Computed values

According to HSE03+SOC, Cu7Ag in No. 225 has a calculated band gap of 0.0 eV.
According to HSE06, AlFeLa2O6 in No. 87 (remark: not the ground state; doubtful: two programs disagree under PBEsol) has a calculated band gap of 3.6 eV.
At the PBEsol+DMFT level, NbTaHfC3 in No. 44 (-1.5% uniaxial strain along [100]) shows a calculated band gap of 0.0 eV.
At the HSE06+D3(BJ) level, La4SeS3At4 in Cm shows a calculated band gap of 3.0 eV.
At the HSE06 level, W3Nb in No. 225 shows a calculated band gap of 0.0 eV.
At the vdW-DF3-opt1 level, Ga3AlLa4 in No. 8 (-1% biaxial strain in the (001) plane) shows a calculated band gap of 0.0 eV.
At the PBEsol level, TiSi2C3 in No. 156 (at 20 GPa) shows a calculated band gap of 1.2 eV.
According to DD-r²SCANH, As4O2S2TeSe in Cm has a calculated band gap of 1.4 eV.
According to PBEsol+D3(BJ), Zn2MgSSe2 in No. 119 has a calculated band gap of 1.9 eV.
At the HSE06 level, GaInSc2N4 in No. 160 shows a calculated band gap of 2.1 eV.
According to r²SCAN+rVV10, TaHf2N3 in No. 12 has a calculated band gap of 0.0 eV.
According to CAM-B3LYP, CdSeO4 in No. 31 has a calculated band gap of 7.3 eV.
At the HSE06 level, In2SnPd in No. 65 shows a calculated band gap of 0.0 eV.
At the GLLB-SC level, NaAlSe2 in C2/c (+0.8% biaxial strain in the (001) plane) shows a calculated band gap of 5.0 eV.
At the B1WC level, SnAlAgS4 in No. 82 (+1.6% biaxial strain in the (001) plane) shows a calculated band gap of 2.6 eV.
At the HSE06 level, In2NaI3 in No. 71 shows a calculated band gap of 2.2 eV.
According to HSE12s, BiCdCs in No. 129 (+5.4% shear strain between [100] and [001]) has a calculated band gap of 0.0 eV.
At the HSE06 level, RhTiAs in No. 216 shows a calculated band gap of 1.6 eV.
At the HISS level, SnIr in No. 63 shows a calculated band gap of 0.0 eV.
At the r2SCAN level, SnHf2As3 in No. 115 shows a calculated band gap of 0.0 eV.
At the PBEsol level, Zn4CdMgSe2Te4 in No. 21 shows a calculated band gap of 1.1 eV.
At the r2SCAN level, P in P2/m (-0.5% uniaxial strain along [010]) (remark: doubtful: the gap is so narrow that the bands may be crossed or inverted) shows a calculated band gap of 0.1 eV. Measurements on unstrained P (bulk phosphorene (black phosphorus)) find a band gap of 0.3 eV (298 K, bulk).
According to HSE06, LuB in No. 11 has a calculated band gap of 0.0 eV.
According to HSE06, LaCr2Si2C in P4/mmm (+1% uniaxial strain along [001], other dimensions held) has a calculated band gap of 0.0 eV.
At the LDA level, Co3NiGeSi3 in No. 146 shows a calculated band gap of 0.0 eV.
According to PBE0-1/3, GeSi5 in Imm2 has a calculated band gap of 2.1 eV.
At the HSE06+D3(BJ) level, HfS2 in Pa-3 shows a calculated band gap of 1.2 eV. In the lab, HfS2 (1T, CdI2-type, P-3m1) shows a band gap of 1.99 eV (300 K, optical absorption).
According to WC, GaSbO3 in R3m has a calculated band gap of 2.5 eV.
According to PBEsol0, tetragonal SrTiO3 in I4/mcm has a calculated band gap of 4.1 eV. When it is measured, the band gap is 3.25 eV (perovskite, single crystal, 8 K, time-gated photoluminescence).
At the r2SCAN level, AgRh2Y3 in No. 123 (+0.75% biaxial strain in the (001) plane) shows a calculated band gap of 0.0 eV.
At the PBE0 level, Hf3Ge3N8 in R-3m shows a calculated band gap of 3.2 eV.
At the HSE06 level, InAu4La in No. 216 shows a calculated band gap of 0.0 eV.